{"formula": "Li2Cd2NSb", "sg": "R3m, no. 160", "xc": "PBEsol", "formation energy from the elements [eV atom⁻¹]": -0.05}
{"formula": "TiVFe2", "sg": "P4/mmm", "case": "+2.4% uniaxial strain along [001]", "xc": "MACE-MPA-0 (machine-learned potential)", "energy relative to the unstrained structure [meV per atom]": 4.266, "longitudinal stress in uniaxial tension (+) or compression (−) [GPa]": 4.530}
{"formula": "ordered Ge0.25Si0.75", "sg": "Imm2, no. 44", "case": "biaxially strained by +1.5% in the (010) plane", "xc": "SevenNet-0 (machine-learned potential)", "V/N [Å^3/atom]": 21.7}
{"formula": "Li4VO4", "sg": "Cmcm, no. 63", "xc": "PBE+U", "unit-cell edge length a [Å]": 8.027, "b [Å]": 7.271, "unit-cell edge length c [Å]": 6.222}
{"formula": "HgO (mercuric oxide)", "sg": "P3_221, no. 154", "case": "+0.75% axial strain in the [1-100] direction", "xc": "PBEsol+D3(BJ)-ATM", "V/N [Å^3/atom]": 15.7, "lab value": "unstrained HgO (Imm2): volume = 16.13 Å³/atom (diffraction)"}
{"formula": "marcasite-type ruthenium diphosphide", "sg": "Pnnm, no. 58", "xc": "AM05", "electron effective mass m* [m₀]": 0.64}
{"formula": "HfAsI", "sg": "P3m1", "xc": "WC", "remark": "doubtful: it includes the strain energy of another functional's geometry", "formation energy from the elements [eV atom⁻¹]": -0.79}
{"formula": "2H-tungsten diselenide", "xc": "PBE+D3(BJ)", "V/N [Å^3/atom]": 19.8, "lab value": "volume = 20.15 Å³/atom (diffraction)"}
{"formula": "Mo6PbS8", "sg": "R-3", "xc": "MS2", "remark": "doubtful: the average over energy may be far from the value at the Fermi level itself, and can even change the other way", "density of states within about 0.4 eV of the Fermi energy [states/eV per atom]": 0.498}
{"formula": "MoReS3Se", "case": "nanosheet, +1% in-plane biaxial strain", "xc": "PBEsol", "remark": "doubtful", "work function Φ [eV]": 4.22}
{"formula": "Ni4In", "sg": "P-6m2, no. 187", "case": "fixed Cu4In cell", "xc": "PBEsol", "⟨dNN⟩ [Å]": 2.573, "mean bond length between the Ni site and its 12 nearest neighbours [Å]": 2.674}
{"formula": "ordered TaAs0.5P0.5", "sg": "Imm2, no. 44", "case": "biaxially strained by -3% in the (001) plane", "xc": "r2SCAN", "V/N [Å^3/atom]": 16.1}